{"compound": "RuCoAl2", "space_group": "Fm-3m", "method": "DFT-PBEsol", "average volume per atom [Å3/atom]": 12.3}
{"compound": "Sc3RuCu2 intermetallic", "space_group": "No. 123", "method": "PET-OMat-S (machine-learned potential)", "average volume per atom [Å3/atom]": 17.0}
{"compound": "LaAgMo2O8", "space_group": "I-4", "system": "+3% biaxial strain in the (001) plane", "method": "DD-RSH-CAM", "calculated minimum vertical band gap [eV]": 5.592}
{"compound": "magnesium silver aluminum telluride (Mg2AgAlTe4)", "space_group": "No. 121", "method": "DFT-PBEsol", "remark": "without LO-TO splitting", "highest phonon wavenumber at q = 0 (without LO–TO splitting) [cm-1]": 304}
{"compound": "GeTiO4", "space_group": "No. 9", "system": "biaxially strained by +2% in the (100) plane, cell otherwise fixed", "method": "SevenNet-0 (machine-learned potential)", "lowest optical phonon frequency at Γ (imaginary shown as negative) [cm-1]": 10.24}
{"compound": "vacancy-ordered double perovskite PtRb2Cl6", "space_group": "No. 225", "method": "DFT-HSE06", "average volume per atom [Å3/atom]": 29.0, "lab value": "volume = 26.81 Å³/atom (diffraction)"}
{"compound": "ZrRuGa intermetallic", "space_group": "No. 189", "method": "PET-OMat-S (machine-learned potential)", "bulk modulus B0 [GPa]": 162}
{"compound": "scandium carbide (Sc2C)", "space_group": "No. 164", "system": "(0001) plane strained biaxially by +1%", "method": "DFT-HSE06", "electronic DOS in a window of about ±0.2 eV centered on the Fermi energy [states/eV per atom]": 0.547, "average Fermi velocity [10⁵ m/s]": 2.733, "strain energy Es [meV per atom]": 2.875, "average in-plane stress (σxx + σyy)/2 (tensile > 0) [GPa]": 2.532}